Computed values

## intermetallic TiMoAl in P6$_{3}$/mmc
HSE06 hybrid DFT results
calculated energy gap: 0.00 eV

## O6 Sb2 Sn1 in C2/c
HISS+SOC results
calculated energy gap: 1.24 eV

## intermetallic MgScCu$_{2}$ in Fm-3m, under biaxial strain of -1% in the (111) plane
OFR2 results
calculated energy gap: 0.00 eV

## orthorhombic MgSiN2 in Pna21, -0.8% biaxial strain in the (001) plane
r2SCAN meta-GGA results
calculated energy gap: 4.88 eV
experiment: unstrained MgSiN2 (wurtzite-type superstructure, orthorhombic, Pna21): band gap 5.6 eV (powder, X-ray absorption and emission spectroscopy)

## HgZn7S6Te2 in P3m1
GW (G0W0@r2SCAN) results
calculated energy gap: 1.17 eV

## Bi1 Ca2 P2 Pb2 Sb1 Sr2 in Cm
HSE06 hybrid DFT results
calculated energy gap: 0.58 eV

## cesium potassium iodide CsK$_{2}$I$_{3}$ in P-3m1
HSE06 hybrid DFT results
calculated energy gap: 4.84 eV

## barium gold silicide BaAuSi in P-6m2
HSE06 hybrid DFT results
calculated energy gap: 0.00 eV

## intermetallic Y$_{2}$Ir$_{2}$Cd in Immm
HSE06 hybrid DFT results
calculated energy gap: 0.00 eV

## CdHgSe2 in Cm, -0.75% biaxial strain in the (001) plane
HSE06 hybrid DFT results
calculated energy gap: 0.68 eV

## intermetallic CaMg$_{3}$Au$_{4}$ in P4/mmm
HSE06 hybrid DFT results
calculated energy gap: 0.00 eV

## intermetallic RuPt$_{2}$AuAl$_{2}$ in P-4m2
PBEsol+DMFT results
calculated energy gap: 0.00 eV

## lutetium yttrium aluminum oxide Lu$_{2}$YAlO$_{6}$ in R-3
LC-ωPBE results
calculated energy gap: 11.15 eV

## tetragonal zircon BiVO4 in I41/amd
HISS results
calculated energy gap: 4.37 eV

## As2 In3 P1 in Imm2
HISS results
calculated energy gap: 1.00 eV
experiment: As2 In3 P1 (alloy, F-43m): band gap 0.7 eV (0 K, transmission edge and photoluminescence)

## cadmium sulfide CdS in P4$_{2}$/mnm, -3.6% strain along [110], no Poisson relaxation
DFT (PBEsol) results
calculated energy gap: 1.20 eV
experiment: unstrained CdS (wurtzite, P63mc): band gap 2.5 eV (bulk)

## Al5 Bi4 In2 P3 in R3m
r2SCAN meta-GGA results
calculated energy gap: 0.00 eV

## strontium silver lead chloride SrAg$_{2}$PbCl$_{6}$ in R-3
HSE06 hybrid DFT results
calculated energy gap: 4.63 eV

## ordered Ga$_{0.5}$Al$_{0.5}$Sb in Pmc2$_{1}$
SCAN0 results
calculated energy gap: 1.78 eV

## titanium silicide Ti$_{5}$Si in Cmmm
HISS results
calculated energy gap: 0.00 eV

## Sr2CoZnO2Se2 in P3m1, -1.5% uniaxial strain along [11-20], other dimensions held
v2-sregTM results
remark: not the ground state
calculated energy gap: 0.69 eV

## Ti2W2C3 in Imm2
HSE06 hybrid DFT results
calculated energy gap: 0.00 eV

## gold cobalt phosphide AuCoP in F-43m
WC results
calculated energy gap: 0.00 eV

## SnTe in R-3m, -0.75% biaxial strain in the (0001) plane
HISS results
calculated energy gap: 0.00 eV
experiment: unstrained SnTe (phase not stated): band gap 0.3 eV (4.2 K, direct, band order inverted at L)